Within r²SCAN+U, FeAlTiO5 (space group #36) is found to have a maximum local magnetic moment of 3.88 Bohr magnetons, a μ_0M of 0.00 T and an energy by which FM order is favored over the best competing order of -95 meV per magnetic atom.
TbDy2Pd (space group #62) was studied in r²SCAN (remark: 4f moments left out), where its maximum local magnetic moment equals 0.05 Bohr magnetons, its μ_0M equals 0.06 T, its spin polarization ratio at the Fermi energy (absolute value) equals 6 % and its energy by which FM order is favored over the best competing order equals 6 meV per magnetic atom.
Within r²SCAN+rVV10, Fe12As5 (space group #155) (remark: the magnetic order is undecided) is found to have a maximum local magnetic moment of 2.97 Bohr magnetons, a μ_0M of 1.53 T, a spin polarization ratio at the Fermi energy (absolute value) of 36 % and an energy by which FM order is favored over the best competing order of -2 meV per magnetic atom.
Within r²SCAN, Ti3P (space group P42/n) is found to have a maximum local magnetic moment of 0.34 Bohr magnetons, a μ_0M of 0.00 T, a spin polarization ratio at the Fermi energy (absolute value) of 0.00 % and an energy by which FM order is favored over the best competing order of -5 meV per magnetic atom.
Within r²SCAN, Cd3Ru2O9 (space group #2) is found to have a maximum local magnetic moment of 0.79 Bohr magnetons, a μ_0M of 0.00 T and an energy by which FM order is favored over the best competing order of -53 meV per magnetic atom.
Sr2VO4 (space group #139) was studied in r²SCAN (remark: the magnetic order is undecided), where its maximum local magnetic moment equals 0.78 Bohr magnetons, its μ_0M equals 0.13 T, its spin polarization ratio at the Fermi energy (absolute value) equals 100 % and its energy by which FM order is favored over the best competing order equals 0.0 meV per magnetic atom.
Co5Al6 (space group #71) was studied in r²SCAN (remark: the magnetic order is undecided), where its maximum local magnetic moment equals 0.52 Bohr magnetons, its μ_0M equals 0.00 T, its spin polarization ratio at the Fermi energy (absolute value) equals 0.00 % and its energy by which FM order is favored over the best competing order equals -3 meV per magnetic atom.
cubic Laves phase LuCo2 was studied in r²SCAN, where its maximum local magnetic moment equals 1.50 Bohr magnetons, its μ_0M equals 0.58 T, its spin polarization ratio at the Fermi energy (absolute value) equals 69 % and its energy by which FM order is favored over the best competing order equals 63 meV per magnetic atom.
Y2MnFeO6 (space group #14) was studied in r²SCAN+U, where its maximum local magnetic moment equals 3.89 Bohr magnetons, its μ_0M equals 0.00 T and its energy by which FM order is favored over the best competing order equals -80 meV per magnetic atom.
MgTc (space group #221) was studied in r²SCAN+rVV10, where its maximum local magnetic moment equals 1.93 Bohr magnetons, its μ_0M equals 0.76 T, its spin polarization ratio at the Fermi energy (absolute value) equals 38 % and its energy by which FM order is favored over the best competing order equals 116 meV per magnetic atom.
Within r²SCAN, Cr3IrN (space group #221) is found to have a maximum local magnetic moment of 2.14 Bohr magnetons, a μ_0M of 0.34 T, a spin polarization ratio at the Fermi energy (absolute value) of 8 % and an energy by which FM order is favored over the best competing order of -286 meV per magnetic atom.
rhombohedral bismuth ferrite was studied in HSE, where its maximum local magnetic moment equals 3.93 Bohr magnetons, its μ_0M equals 0.00 T and its energy by which FM order is favored over the best competing order equals -188 meV per magnetic atom. In the lab, it shows an ordered moment of 4.11 μB (rhombohedrally distorted perovskite, single crystal, for Fe). In the lab, BiFeO3 (R3c) shows a saturation magnetisation of 0.01488 T (film, 298 K, weak ferromagnetism, maximum field 2387 kA/m).
Within r²SCAN+rVV10, Sm6BiO12 (space group #148) (remark: 4f moments left out) is found to have a maximum local magnetic moment of 0.16 Bohr magnetons, a μ_0M of 0.04 T and an energy by which FM order is favored over the best competing order of 15 meV per magnetic atom.
Within r²SCAN, La2Te (space group #62) is found to have a maximum local magnetic moment of 0.37 Bohr magnetons, a μ_0M of 0.00 T, a spin polarization ratio at the Fermi energy (absolute value) of 0.00 % and an energy by which FM order is favored over the best competing order of -54 meV per magnetic atom.
NiVTe2 (space group #53) was studied in r²SCAN, where its maximum local magnetic moment equals 1.77 Bohr magnetons, its μ_0M equals 0.00 T, its spin polarization ratio at the Fermi energy (absolute value) equals 0.00 % and its energy by which FM order is favored over the best competing order equals -47 meV per magnetic atom.
Within r²SCAN, Ac6IrO12 (space group R-3) (remark: the magnetic order is undecided) is found to have a maximum local magnetic moment of 1.24 Bohr magnetons and a μ_0M of 0.10 T.
double perovskite La2NiTiO6 was studied in r²SCAN+U, where its maximum local magnetic moment equals 1.69 Bohr magnetons, its μ_0M equals 0.00 T and its energy by which FM order is favored over the best competing order equals -6 meV per magnetic atom. Experiment gives it an ordered moment of 2.05 μB (for Ni, 1.5 K, neutron powder diffraction).
ZrVSi (space group P4/nmm) was studied in r²SCAN (remark: the magnetic order is undecided), where its maximum local magnetic moment equals 0.33 Bohr magnetons, its μ_0M equals 0.00 T, its spin polarization ratio at the Fermi energy (absolute value) equals 0.00 % and its energy by which FM order is favored over the best competing order equals 0.0 meV per magnetic atom.
Within r²SCAN, Mn4Fe3Al (space group #69) is found to have a maximum local magnetic moment of 3.49 Bohr magnetons, a μ_0M of 0.53 T and a spin polarization ratio at the Fermi energy (absolute value) of 9 %.
Within r²SCAN, Lu3MgC (space group #221) is found to have a maximum local magnetic moment of 0.19 Bohr magnetons, a μ_0M of 0.10 T and a spin polarization ratio at the Fermi energy (absolute value) of 35 %.
NaCa2OsO6 (space group #14) was studied in r²SCAN (remark: the magnetic order is undecided), where its maximum local magnetic moment equals 0.42 Bohr magnetons, its μ_0M equals 0.09 T, its spin polarization ratio at the Fermi energy (absolute value) equals 100 % and its energy by which FM order is favored over the best competing order equals 3 meV per magnetic atom.
Within r²SCAN, U2Co2In (space group #127) is found to have a maximum local magnetic moment of 1.89 Bohr magnetons, a μ_0M of 0.39 T and a spin polarization ratio at the Fermi energy (absolute value) of 39 %.
Within r²SCAN, MnFe2Ga3 (space group #65) is found to have a maximum local magnetic moment of 3.28 Bohr magnetons, a μ_0M of 0.00 T, a spin polarization ratio at the Fermi energy (absolute value) of 0.00 % and an energy by which FM order is favored over the best competing order of -103 meV per magnetic atom.
Ba2FeO3Br (space group P4/nmm) was studied in r²SCAN+U+rVV10, where its maximum local magnetic moment equals 3.75 Bohr magnetons, its μ_0M equals 0.00 T and its energy by which FM order is favored over the best competing order equals -148 meV per magnetic atom.
Within r²SCAN+U, TaVO4 (space group #109) is found to have a maximum local magnetic moment of 1.54 Bohr magnetons, a μ_0M of 0.35 T and an energy by which FM order is favored over the best competing order of 6 meV per magnetic atom.
SrMn2P2 (space group I4/mmm) was studied in r²SCAN, where its maximum local magnetic moment equals 3.63 Bohr magnetons, its μ_0M equals 0.00 T and its energy by which FM order is favored over the best competing order equals -465 meV per magnetic atom.
Fe3AlH (space group #221) was studied in r²SCAN, where its maximum local magnetic moment equals 2.36 Bohr magnetons, its μ_0M equals 1.68 T, its spin polarization ratio at the Fermi energy (absolute value) equals 21 % and its energy by which FM order is favored over the best competing order equals 116 meV per magnetic atom.
Within r²SCAN+U, Ca4MnTiO8 (space group #65) is found to have a maximum local magnetic moment of 2.48 Bohr magnetons, a μ_0M of 0.00 T and an energy by which FM order is favored over the best competing order of -11 meV per magnetic atom.
Within r²SCAN+U, MgMn2(PO4)2F2 (space group #2) is found to have a maximum local magnetic moment of 3.39 Bohr magnetons, a μ_0M of 0.00 T and an energy by which FM order is favored over the best competing order of -14 meV per magnetic atom.
Within r²SCAN, Gd2MoO6 (space group #19) (remark: the magnetic order is undecided) is found to have a maximum local magnetic moment of 6.87 Bohr magnetons, a μ_0M of 0.00 T and an energy by which FM order is favored over the best competing order of -1 meV per magnetic atom.
Within r²SCAN, V3Al2O (space group P4132) (remark: the magnetic order is undecided) is found to have a maximum local magnetic moment of 1.03 Bohr magnetons, a μ_0M of 0.00 T, a spin polarization ratio at the Fermi energy (absolute value) of 0.00 % and an energy by which FM order is favored over the best competing order of -38 meV per magnetic atom.
Within r²SCAN, Fe13Si2 (space group #2) is found to have a maximum local magnetic moment of 2.75 Bohr magnetons, a μ_0M of 2.19 T, a spin polarization ratio at the Fermi energy (absolute value) of 30 % and an energy by which FM order is favored over the best competing order of 55 meV per magnetic atom.